{"formula": "Pd2PtSe3", "sg": "No. 135", "case": "neutral Se vacancy (V(Se)), Se-rich", "xc": "r2SCAN", "formation enthalpy [eV]": 3.13}
{"formula": "Mo4Sb2O17", "sg": "P-1", "case": "element: O", "xc": "r2SCAN", "energy to create one oxygen vacancy on a crystal facet [eV]": 1.99}
{"formula": "La2TiRuO6", "sg": "P21/c", "xc": "r2SCAN", "net spin moment [μB per atom]": 0.00}
{"formula": "PbY2F8", "sg": "No. 12", "case": "(110) slab", "xc": "r2SCAN+rVV10", "remark": "edges about 1.0 eV deeper on a face of like energy", "ionisation energy I at the semilocal level [eV]": 7.99, "depth of the conduction band minimum below the vacuum level in semilocal DFT [eV]": 1.66}
{"formula": "Tl3Ta24S16", "sg": "P2", "xc": "r2SCAN", "net spin moment [μB per atom]": 0.00}
{"formula": "Zr3As2N2", "sg": "No. 164", "xc": "PBEsol", "net spin moment [μB per atom]": 0.00}
{"formula": "Ag15CuCd8Ge8Se32", "sg": "No. 1", "case": "(10-1) slab", "xc": "r2SCAN", "surface formation energy [J m⁻²]": 0.34}
{"formula": "strontium zincate", "sg": "No. 123", "xc": "HSE06", "computed direct band gap [eV]": 1.03, "computed band gap with SOC [eV]": 0.59, "observed": "SrZnO2 (Pnma): band gap 3.95 eV (nanostructure, optical absorption edge)"}
{"formula": "CsLi2Pt6In9", "sg": "P4/nmm", "xc": "r2SCAN", "bulk modulus [GPa]": 53}
{"formula": "ScTi8N9", "sg": "No. 139", "case": "(110) slab", "xc": "r2SCAN", "surface formation energy [J m⁻²]": 1.40}
{"formula": "BaAl2SiO6", "sg": "No. 155", "xc": "G0W0 from r2SCAN (with r2SCAN's spin-orbit coupling added)", "computed minimum direct band gap (G0W0+SOC) [eV]": 7.57, "computed G0W0+SOC direct–fundamental gap difference [eV]": 0.11}
{"formula": "lead hexaaluminate", "sg": "No. 194", "xc": "r2SCAN", "ρ_calc [g/cc]": 4.69, "energy above the convex hull of competing phases [meV atom⁻¹]": 5, "E_coh [eV per atom]": 6.30, "observed": "density 4590 kg/m³"}
{"formula": "SrMn4(PO4)6", "sg": "No. 4", "xc": "r2SCAN+U", "mean atomic volume [Å^3/atom]": 12.4}
{"formula": "Li3Mg2Be2Al3S10", "sg": "No. 122", "xc": "r2SCAN", "ΔH_f [eV per atom]": -1.44}
{"formula": "CoIrPd8", "sg": "No. 65", "xc": "r2SCAN", "mean atomic volume [Å^3/atom]": 14.5}
{"formula": "BaLa3Ga4", "sg": "No. 59", "case": "(001) slab", "xc": "r2SCAN+rVV10", "surface formation energy [J m⁻²]": 0.29}
{"formula": "CrB-type LaGa", "case": "elements: metals", "xc": "r2SCAN", "remark": "another defect is cheaper", "lowest E_f (antisite pair) [eV]": 3.41}
{"formula": "Hf6Zr2N", "sg": "Fm-3m", "xc": "r2SCAN", "bulk modulus [GPa]": 116}
{"formula": "delta1-molybdenum mononitride", "case": "(30-31) slab", "xc": "r2SCAN", "surface formation energy [J m⁻²]": 1.84}
{"formula": "NiMo2O7", "sg": "No. 2", "xc": "r2SCAN+U+rVV10", "computed direct band gap [eV]": 2.76}
{"formula": "Pd6Ge2Bi", "sg": "No. 190", "xc": "r2SCAN+rVV10", "mean atomic volume [Å^3/atom]": 16.1}
{"formula": "chalcopyrite zinc tin nitride", "xc": "r2SCAN+rVV10", "ρ_calc [g/cc]": 6.57, "energy above the convex hull of competing phases [meV atom⁻¹]": 7, "E_coh [eV per atom]": 3.80}
{"formula": "K2Sn2O3", "sg": "No. 59", "xc": "r2SCAN+rVV10", "mean atomic volume [Å^3/atom]": 20.4, "observed": "K2Sn2O3 (R-3m): volume 21.28 Å³/atom (diffraction)"}
{"formula": "Ta2VO6", "sg": "P42/mnm", "xc": "HSE06", "maximum atomic magnetic moment μ_max [Bohr magnetons]": 2.18, "magnetization [T]": 0.00, "energy by which FM order is favored over the best competing order [meV per magnetic atom]": -7}
{"formula": "AgAu2Al3O6", "sg": "No. 12", "case": "(100) slab", "xc": "r2SCAN", "valence band maximum below the vacuum level [eV]": 4.68}
{"formula": "Nb3TeI7", "sg": "No. 156", "xc": "r2SCAN+rVV10", "mean atomic volume [Å^3/atom]": 32.2}
{"formula": "GeSi3", "sg": "No. 166", "case": "(01-15) slab", "xc": "r2SCAN+rVV10", "surface formation energy [J m⁻²]": 1.48}
{"formula": "spinel zinc gallium oxide", "sg": "No. 227", "xc": "r2SCAN", "ΔH_f [eV per atom]": -2.01}
{"formula": "Yb4Mg2Sb2S3", "sg": "P-3m1", "case": "(01-13) surface", "xc": "r2SCAN+rVV10", "workfunction [eV]": 2.88}
{"formula": "NaLaTa2O7", "sg": "No. 36", "xc": "a search for hops corrected in HSE06 (with a learned potential, which alone relaxed some or all structures)", "remark": "here with no correction for the supercell's size", "E_m(V_O) along the lowest-barrier path (HSE06) [eV]": 0.46}
{"formula": "LuV2O6", "sg": "P-1", "xc": "r2SCAN+U", "mean atomic volume [Å^3/atom]": 11.7}
{"formula": "Mg30HgZnSe31", "sg": "No. 6", "xc": "HSE06", "computed band gap with SOC [eV]": 2.31}